DFT results

formula  space group  case  experiment  theory  remark  result
BiNi2Y5  I4/mcm, No. 140  (001)-plane biaxial strain: -1.2%  -  PET-OMAD-S (machine-learned potential)  -  average volume per atom 24.1 A^3/atom
PdPtTi2Si4  Pm, No. 6  +1% [010] uniaxial strain  -  r²SCAN  -  density of electronic states g(E) within roughly 0.2 eV on either side of the Fermi level 0.380 states/eV per atom; energy relative to the unstrained structure 0.405 meV atom⁻¹; uniaxial stress (+ tensile, − compressive) 0.966 GPa
CoSc3C4  Immm, No. 71  uniaxial strain ∥ [100]: -3%, transverse dimensions constant  -  SCAN  -  density of electronic states g(E) within roughly 0.2 eV on either side of the Fermi level 0.347 states/eV per atom
cubic ZIS  -  -  band gap 2.4 eV (spinel, 80 K, photoluminescence and resonant Raman)  r²SCAN  -  calculated VBM–CBM gap 1.88 eV
Y3AlP4  Pm-3m  -  -  PET-MAD-S 1.6 (machine-learned potential)  -  minimum optical phonon frequency ω_min at the Γ point (imaginary modes negative) -157.1 cm^-1
AuScP  P-62m, No. 189  -  -  PET-OMat-S (machine-learned potential)  -  minimum optical phonon frequency ω_min at the Γ point (imaginary modes negative) 41.43 cm^-1
wurtzite AlN  P63mc  +2% uniaxial strain along [11-20], other dimensions held  -  LDA  -  minimum optical phonon frequency ω_min at the Γ point (imaginary modes negative) 238.4 cm^-1
rocksalt lithium chloride  Fm-3m, No. 225  -  LiCl (Fm-3m): highest zone-centre phonon 201 cm⁻¹ (film, far-infrared transmission)  PET-MAD-S 1.6 (machine-learned potential)  without LO-TO splitting  highest Γ-point phonon frequency 189 cm^-1